Crystal, Space group, Case, Theory, Remark, Result, experiment
PbB2Se2S2, C2, -, GGA-PBEsol, -, mean electronic relative permittivity 9.105; long-wavelength refractive index (mean over directions) 3.018, -
Y2GaInN4, R3m, uniaxially strained by +1.2% along [11-20], r²SCAN, doubtful, mean electronic relative permittivity 6.876; long-wavelength refractive index (mean over directions) 2.622, -
In2CaSe4, I422, -, r²SCAN, -, mean electronic relative permittivity 6.568; long-wavelength refractive index (mean over directions) 2.563; birefringence (extraordinary less ordinary index) 0.366, -
Ag2B2SSe3, C2, -, GGA-PBEsol, -, mean electronic relative permittivity 9.250; long-wavelength refractive index (mean over directions) 3.041, -
ordered Sr0.25Ca0.75Te, Cmmm, -, r²SCAN, -, mean electronic relative permittivity 5.742; long-wavelength refractive index (mean over directions) 2.396, -
HfAg2LiNaS4, P-42m, -, r²SCAN, -, mean electronic relative permittivity 4.096; long-wavelength refractive index (mean over directions) 2.024; birefringence (extraordinary less ordinary index) -0.177, -
Li2Au2TiS4, I-42m, -, r2SCAN+D3(BJ), -, mean electronic relative permittivity 6.564; long-wavelength refractive index (mean over directions) 2.562, -
ZnCdMg2Se2S2, Cm, -, GGA-PBEsol, -, mean electronic relative permittivity 5.526; long-wavelength refractive index (mean over directions) 2.351, -
KP3, I4/mcm, -, GGA-PBEsol, doubtful, mean electronic relative permittivity 6.870; long-wavelength refractive index (mean over directions) 2.621, -
BaMgAsBr, P4/nmm, -, LDA, doubtful, mean electronic relative permittivity 7.422; long-wavelength refractive index (mean over directions) 2.724, -
Mg4SiGeO8, P3m1, -, r2SCAN+D3(BJ), -, mean electronic relative permittivity 2.844; long-wavelength refractive index (mean over directions) 1.686; birefringence (extraordinary less ordinary index) 0.044, -
scrutinyite-type SnO2, -, ε_biax = +2.4% in the (001) plane, GGA-PBEsol, doubtful, mean electronic relative permittivity 5.040; long-wavelength refractive index (mean over directions) 2.245, "unstrained SnO2 (P42/mnm): electronic permittivity 4.1 (approximate value), refractive index 2 (at 589 nm)"
SnSrBa2Se3S, Pm, -, r²SCAN, -, mean electronic relative permittivity 6.156; long-wavelength refractive index (mean over directions) 2.481, -
ScYRb2SeS3, Pm, -, GGA-PBEsol, -, mean electronic relative permittivity 5.630; long-wavelength refractive index (mean over directions) 2.373, -
chalcopyrite MgSiP2, I-42d, -1% uniaxial strain along [110], GGA-PBEsol, doubtful, mean electronic relative permittivity 8.872; long-wavelength refractive index (mean over directions) 2.979, "unstrained MgSiP2 (I-42d): electronic permittivity 7.423 (single crystal, in the basal plane, ellipsometry)"
Ca5P8, C2/m, -, r²SCAN, -, mean electronic relative permittivity 8.345; long-wavelength refractive index (mean over directions) 2.889, -
Ag2MgSiS4, I-4, -, EV93, -, mean electronic relative permittivity 5.126; long-wavelength refractive index (mean over directions) 2.264; birefringence (extraordinary less ordinary index) -0.077, -
zinc blende BeSe, F-43m, ε_biax = +0.5% in the (001) plane, r²SCAN, -, mean electronic relative permittivity 5.563; long-wavelength refractive index (mean over directions) 2.359; birefringence (extraordinary less ordinary index) -0.007, unstrained BeSe (F-43m): electronic permittivity 6.1
InCs2Cl5, I4mm, -, HLE16, -, mean electronic relative permittivity 2.161; long-wavelength refractive index (mean over directions) 1.470; birefringence (extraordinary less ordinary index) -0.033, -
Be2K2PAs, P-6m2, -, GGA-PBEsol, doubtful, mean electronic relative permittivity 6.754; mean lattice thermal conductivity at 300 K 10.43 W/(m K); lattice thermal conductivity across the c axis at 300 K 14.48 W/(m K); lattice thermal conductivity along the c axis at 300 K 2.348 W/(m K); mean lattice thermal conductivity at 300 K with a single isotope of each element 10.60 W/(m K); long-wavelength refractive index (mean over directions) 2.599, -
SrBaB2O5, P1, -, r2SCAN+D4, -, mean electronic relative permittivity 2.801; long-wavelength refractive index (mean over directions) 1.674, -
ZnBaO2, P3121, -, LDA, -, mean electronic relative permittivity 4.230; long-wavelength refractive index (mean over directions) 2.057; birefringence (extraordinary less ordinary index) 0.014, -
Li2TlBiO4, I-42m, -, LDA, -, mean electronic relative permittivity 7.171; long-wavelength refractive index (mean over directions) 2.678; birefringence (extraordinary less ordinary index) -0.249, -
In2LaNaCl6, R3, -, EV93, -, mean electronic relative permittivity 3.167; long-wavelength refractive index (mean over directions) 1.780; birefringence (extraordinary less ordinary index) -0.010, -
Zn4SnSe5, Imm2, ε_biax = +1% in the (001) plane, GGA-PBEsol, doubtful, mean electronic relative permittivity 8.706; long-wavelength refractive index (mean over directions) 2.951, -
Au4Rb4Se2TeS, Imm2, -, GGA-PBEsol, -, mean electronic relative permittivity 4.962; long-wavelength refractive index (mean over directions) 2.228, -
InNaCl4, I-4, -, r²SCAN, -, mean electronic relative permittivity 2.345; long-wavelength refractive index (mean over directions) 1.531; birefringence (extraordinary less ordinary index) -0.019, -
BaSrSb2O4Cl2, Amm2, -, GAM, -, mean electronic relative permittivity 3.735; long-wavelength refractive index (mean over directions) 1.933, -
Sr5BaSi2O10, Fmm2, ε_biax = -2.4% in the (001) plane, SOGGA11, -, mean electronic relative permittivity 3.564; long-wavelength refractive index (mean over directions) 1.888, -
Al2In3Sc3N8, P2/m, -, r²SCAN, -, mean electronic relative permittivity 7.548; long-wavelength refractive index (mean over directions) 2.747, -
PbZrO3, Cm, -, GGA-PBEsol, -, mean electronic relative permittivity 6.183; long-wavelength refractive index (mean over directions) 2.486, "PbZrO3 (Pbam): electronic permittivity 4.8, refractive index 2.2 (at 589 nm, greatest principal value)"
IrLiTl2Cl6, I4/m, -, GGA-PBEsol, -, mean electronic relative permittivity 4.793; long-wavelength refractive index (mean over directions) 2.189, -